Calculated properties

GGA-PBEsol run on InRuSc(10-10) in P-62m, no. 189, 17.5 Å thick film finished: E_vac − E_F = 4.27 eV
PET-MAD-S 1.6 (machine-learned potential) run on Zn2Au2La in I4/mmm, no. 139 finished: minimum optical phonon frequency ω_min at the Γ point (imaginary modes negative) = 54.56 cm⁻¹
GGA-PBEsol run on GaAl3Si2O10 in Cm, no. 8 finished: average electronic part of the relative permittivity = 3.293, n_avg (long-wavelength limit, mean over directions) = 1.815
MACE-MPA-0 (machine-learned potential) run on Sn2Au9Ba3 in C2/m, no. 12, neutral missing Sn atom, relative to the pure elements, supercell of 28 atoms finished: formation energy = 0.78 eV
r2SCAN+D3(BJ)-ATM run on Ta4SrO11 in P6322, no. 182, C substituting for O (site 3 of 3), 1-in-22 replacement finished: cell spin magnetic moment = 2 μB, maximum local spin moment = 1.123 μB
r2SCAN+D3(BJ) run on Sn3S2Se4 in C2/m, no. 12, freestanding sheet, 1-layer-thick film finished: computed E_g (direct) = 1.213 eV
HSE06+D3(BJ) run on 2H-tantalum diselenide, Sn substituting for Ta, 1-in-8 replacement (remark: doubtful: the cell's symmetry or starting geometry may have kept it from a lower structure) finished: mean density of states in a window of roughly ±0.4 eV centred on E_F = 0.418 states/eV per atom
HSE run on MnCuTe2 in P-4m2, no. 115 finished: maximum local spin moment = 4.467 μB
PET-OMat-S (machine-learned potential) run on Cr2Co2Ni3Pt in Fmmm finished: bulk modulus B = 171 GPa
r²SCAN run on CoBaSi in P4/nmm, no. 129 finished: mean density of states in a window of roughly ±0.2 eV centred on E_F = 0.491 states/eV per atom, spin polarization P close to the Fermi level = -35.31 %, maximum local spin moment = 0.048 μB
MACE-MPA-0 (machine-learned potential) run on Sn2In3PtY3 in P-62m, no. 189 finished: bulk modulus B = 68 GPa
r²SCAN run on K4RbF5, film, in (110) orientation,, ~11 Å slab cut parallel to {321} of the cubic parent structure, with Na occupying the outermost K sites finished: electron affinity (EA) = 0.93 eV
r2SCAN+D3(BJ) run on Zr10Si7 in P-31m, no. 162, neutral C interstitial, 34-atom supercell finished: mean density of states in a window of roughly ±0.4 eV centred on E_F = 0.559 states/eV per atom
DFT-LDA run on Nb2Ta6Sc in Immm, no. 71 (remark: doubtful: it includes the strain energy of another functional's geometry) finished: formation energy referenced to the I4/mmm phases of ScNb8 and ScTa8 = 5.394 meV per atom
GGA-PBEsol run on CsRbLiCdF6 in F-43m finished: heat of formation = -2.35 eV atom⁻¹
HSE run on BeZn3Te4 in P-43m, Sb substituting for Te, 1 in 16 finished: computed widest gap in the density of states around E_F = 2.453 eV, computed E_LUMO − E_HOMO = 0.000 eV
r2SCAN+D3(BJ)-ATM run on Hg3SeTe2 in P3m1, no. 156, Sb substituting for Te (site 3 of 4), 1-in-16 replacement (remark: doubtful: the moment doesn't fit the electron count, so bands are partly filled on this k-mesh) finished: cell spin magnetic moment = 0.639 μB, maximum local spin moment = 0.110 μB
HSE run on GaBa5(110) in P4/mmm, no. 123, 11.7 Å thick film (remark: doubtful: it includes the strain energy of another functional's geometry) finished: γ_surf = 0.32 J/m²
PET-OMat-S (machine-learned potential) run on HfPd2Cu in P4/mmm (remark: without LO-TO splitting) finished: highest optical phonon frequency at Γ = 210 cm⁻¹
r2SCAN+D3(BJ) run on TaRbSBr4 in C2, no. 5, neutral missing Br atom (3-fold site), relative to the pure elements, supercell of 28 atoms finished: formation energy = 2.98 eV
AM05 run on Nb2TiZnO8 in P2, no. 3, neutral Ti on the Nb site (6-fold site), relative to the pure elements, supercell of 24 atoms (remark: doubtful: it includes the strain energy of another functional's geometry) finished: formation energy = 1.36 eV
GGA-PBEsol run on PbAgCs2Cl6 in Fm-3m, no. 225 finished: lattice constant a = 10.60 Å, crystal density = 4.427 g/cc, average nearest-neighbor distance = 2.827 Å, mean bond length at the Cl site for 2-fold coordination = 2.650 Å
r²SCAN run on AlGaFe2 in Pm-3m, no. 221, Ge substituting for Ga (site 1 of 2), 1-in-8 replacement (remark: doubtful) finished: average nearest-neighbor distance at the 8-coordinate dopant site = 2.498 Å
GGA-PBEsol run on PdCuLaSb2 in Cmme, no. 67, Bi substituting for Sb (4-fold site), 1-in-12 replacement finished: mean density of states in a window of roughly ±0.4 eV centred on E_F = 0.404 states/eV per atom
r²SCAN run on Si2CN4 in Aea2, no. 41, Ge substituting for C, 1-in-4 replacement finished: substitutional energy = 2.99 eV
GGA-PBEsol run on Zn2MgS3(010) in Imm2, no. 44, 11.6 Å thick film finished: computed band-gap energy = 2.61 eV
HSE run on Rb4KF5 in I4/mmm, (100) surface, 5.9 Å film finished: average nearest-neighbor distance = 2.736 Å, slab thickness between the outermost nuclei = 3.883 Å, smallest interatomic separation = 2.663 Å
r²SCAN run on SnInBaH in P3m1, no. 156 finished: average volume per atom = 26.8 Å³ per atom
HISS run on Bi3AsSe2 in C2/c, (010) surface, 20.7 Å film (remark: doubtful: it includes the strain energy of another functional's geometry) finished: γ_surf = 0.08 J/m²
GGA-PBEsol run on FeAl19Ag4Ti8 in I4/mmm, no. 139 finished: mean density of states in a window of roughly ±0.4 eV centred on E_F = 0.490 states/eV per atom, spin polarization P close to the Fermi level = -9.29 %, maximum local spin moment = 1.938 μB
DD-r2SCANH run on ferroelectric LiTaO3 in R3c, Be substituting for Li, 1 in 8 (remark: doubtful: the k-mesh, or the interpolation on it, may be too coarse) finished: computed widest gap in the density of states around E_F = 4.865 eV, cell spin magnetic moment = 1 μB, maximum local spin moment = 0.161 μB [expt.: undoped LiTaO3 (near-stoichiometric ferroelectric LiTaO3, R3c): optical gap 4.7 eV (UV-visible-NIR absorption)]
GGA-PBEsol run on NiCo2Ta(100) in I-4m2, no. 119, 7.2 Å thick film finished: E_vac − E_F = 4.55 eV